Calculated properties

r2SCAN predicts that SmEr₃S₆ (space group P2₁/m, No. 11) has a bulk modulus of 80 GPa.
r²SCAN+U predicts that Ni2Mn5O12 (space group P2/m) has a formation energy of -1.7 eV per atom.
r2SCAN gives HgZnSi₂As₄ (space group I4̄, No. 82) a formation energy of -0.2 eV per atom.
HSE06 predicts that InAlCl4 (space group P21/c) has a calculated electronic band gap of 5.0 eV.
HSE06 predicts that ZnBeTe₂ (space group P4̄m2, No. 115) has a formation energy of -0.5 eV per atom.
r2SCAN gives PtSn₄Te₂ (space group P3̄m1, No. 164) an atomic volume of 28 Å³/atom.
r2SCAN gives ZnTa3S6 (space group P6322) an atomic volume of 18 Å³/atom.
r2SCAN predicts that Pt7Sn3 (space group C2/m) has a calculated electronic band gap of 0.0 eV.
r2SCAN predicts that the (100) surface of NaCaSbO4 (space group P21/c) has a γ_surf of 1.0 J/m2.
r2SCAN gives VB₂ (space group I4₁/amd, No. 141) a bulk modulus of 300 GPa. As measured, VB2 (P6/mmm) has a bulk modulus of 286 GPa.
r2SCAN predicts that a Pb₂TiO₄(111) slab (space group P4₂/mbc, No. 135) has a γ_surf of 0.5 J/m2.
r²SCAN+rVV10 gives a Sr₂CoSb₂(100) slab (space group I4̄2d, No. 122) an ionization potential (IP) of 3.8 eV.
r2SCAN predicts that Ta₂O₃ (space group P4/mmm, No. 123) has a modulus of elasticity in shear of 83 GPa and a Young's modulus E of 221 GPa.
r2SCAN gives Ru₃IrB₄ (space group P6̄m2, No. 187) a formation energy of -0.3 eV per atom.
HSE06 gives LiUO₂(AsO₄)·4H₂O (space group P4/n, No. 85) a calculated smallest valence-to-conduction band separation at the same k-point of 5.02 eV and a calculated band gap with SOC of 4.63 eV.
the study of a defect (r²SCAN, against HSE06's band edges, with one trapped carrier's self-interaction removed) predicts that a nitrogen dopant on an oxygen site (N_{O}) in KMg₃Pd(AsO₄)₃ (space group C2/c, No. 15) has an acceptor-related emission peak energy of 1.24 eV and a defect formation energy (DFE) with EF at the center of the band gap, under defect-favoring growth conditions of 3.64 eV.
r2SCAN gives FeCr₇N₈ (space group P2/m, No. 10) a magnetic moment per atom of 0.0 μB per atom.
r²SCAN+rVV10 gives Cs₂S₂ (space group Pbam, No. 55) a ρ_calc of 4.07 g/cm3, an energy above the lowest-energy combination of other phases of -43 meV atom⁻¹ and an E_coh per atom of 3.09 eV per atom. Experimentally, Cs2S2 (Immm) has a density of 3.83 g/cm³.
r2SCAN gives Ta₄GeC₃ (space group P6₃/mmc, No. 194) (face: (0 0 1), rich: Ge) a minimum surface energy among (001) terminations at the Ge-rich end of the chemical potential range of 1.20 J/m2 and a Φ of the (001) surface (lowest-energy termination, Ge-rich limit) of 5.55 eV.
r2SCAN gives GdSiPN₄ (space group I4̄, No. 82) a modulus of elasticity in shear of 81 GPa and a Young's modulus E of 205 GPa.
r²SCAN+rVV10 gives Cs₃BiO (space group Cm, No. 8) a modulus of elasticity in shear of 6 GPa and a Young's modulus E of 16 GPa.
r2SCAN predicts that a neutral N vacancy in Hf20Nb6N27 (space group Fm-3m) (N-rich) has an E_f of -0.4 eV.
PBE0 gives ZnBeF4 (space group I41/amd) an atomic volume of 10 Å³/atom.
r²SCAN+rVV10 predicts that Nb₃Sb₂Te₅ (space group I4̄3m, No. 217) has a modulus of elasticity in shear of 73 GPa and a Young's modulus E of 176 GPa.
r2SCAN gives CaLu₄ZrN₆ (space group C2/m, No. 12) a magnetic moment per atom of 0.0 μB per atom.
r2SCAN predicts that Ti₈CN₄ (space group P4̄m2, No. 115) has a bulk modulus of 215 GPa.
PBEsol predicts that half-Heusler CuCdSb has an atomic volume of 20 Å³/atom.
r2SCAN predicts that NaBa₄SiS₄ (space group I4̄, No. 82) has a ρ_calc of 3.81 g/cm3, an energy above the lowest-energy combination of other phases of 47 meV atom⁻¹ and an E_coh per atom of 4.48 eV per atom.
r²SCAN+rVV10 predicts that a Mg₅TeSe₃S(101) slab (space group Cm, No. 8) has a γ_surf of 0.5 J/m2.
r2SCAN gives Ca3AgO (space group Pm-3m) a magnetic moment per atom of 0.0 μB per atom.
r²SCANh gives BaSi (space group P212121) an atomic volume of 31 Å³/atom. As measured, BaSi (Cmcm) has a volume of 30.97 Å³/atom (diffraction).
r2SCAN predicts that a MgTiS₂(101̄4) slab (space group P6₃/mmc, No. 194) has an ionization potential (IP) of 3.4 eV.